r2SCAN+rVV10 gives NaSnN (No. 186) a crystal density of 4.96 g/cm³, an energy above the convex hull of competing phases of 18 meV per atom and a cohesive energy of the solid of 3.34 eV per atom. r²SCAN predicts that interstitial helium (He_i) in BaNi8Al10 (No. 123) (remark: in a cell of 38 atoms) has a binding energy for single-He insertion of -0.41 eV and a relaxation volume Ω_rel of an interstitial helium atom of 1.7 Å³. r²SCAN predicts that Sc12Co4IrSn (No. 71) has an E_form of -0.40 eV per atom. r²SCAN gives the (111) MnCo4Al5 surface (No. 123) a workfunction of 4.65 eV. r²SCAN gives the (11-2) surface of Li4ZnTeO6 (C2/c) an ionization energy of 6.31 eV. r²SCAN gives the (113) ScPt5Si surface (No. 123) a workfunction of 5.10 eV. optB88-vdW predicts that ZrGeSi2Te6 (No. 146) has an E_form of -0.31 eV per atom. an optimally tuned hybrid with spin-orbit coupling gives CdSnO3 (No. 161) a computed band gap of 2.93 eV. Measurements on CdSnO3 (Pnma) find a band gap of 3.0 eV (powder). r²SCAN gives GaAl3O6 (No. 8) a computed band gap of 4.55 eV. Experimentally, GaAl3O6 (alloy, R-3c) has a band gap of 7.88 eV (film, XPS energy-loss onset). PBEsol gives TiNbPt3 (No. 107) a cell volume per atom of 15.3 A^3/atom. HSE06 predicts that ScHfO3(OH) (No. 14) has a computed direct gap Eg^dir of 5.67 eV. HSE06 gives (CPSF6)(C2PF6)(C2SF6)14 (No. 1) a computed band gap of 2.02 eV. r2SCAN+rVV10 gives Ba2Ir3Ge3 (P63/mcm) a shear modulus G of 33 GPa and a Young's modulus of 87 GPa. r²SCAN gives the (0001) TlTiSbO6 surface (No. 149) (another cut) (remark: may be polar) a surface formation energy of 1.54 J/m². r2SCAN+rVV10 predicts that the (120) CsSnCl3 surface (No. 62) has a surface formation energy of 0.19 J/m². HSE06 gives NiAl2S4 (No. 164) a computed band gap of 2.34 eV. HSE06 gives beta-Li3TaO4 a computed direct gap Eg^dir of 6.31 eV. When Li3TaO4 (C2/c) is measured, the smallest direct gap is 4.85 eV (diffuse reflectance). r²SCAN gives SrPdF6 (R-3) a cell volume per atom of 15.2 A^3/atom. r²SCAN gives the (100) CaGe4O9 surface (No. 5) a surface formation energy of 1.16 J/m². r²SCAN predicts that the (011) Ba3Hg(PF6)8 surface (No. 38) has a surface formation energy of 0.12 J/m². r²SCAN gives melilite-type Pb2ZnSi2O7 an E_form of -2.25 eV per atom. DD-RSH-CAM with spin-orbit coupling predicts that Zn4GeTe5 (No. 156) has a computed band gap of 1.47 eV. HSE06 gives LaInSbN (No. 156) a net magnetization of 0.00 μB per atom. r²SCAN predicts that HfAl2 (No. 141) has a cell volume per atom of 17.4 A^3/atom.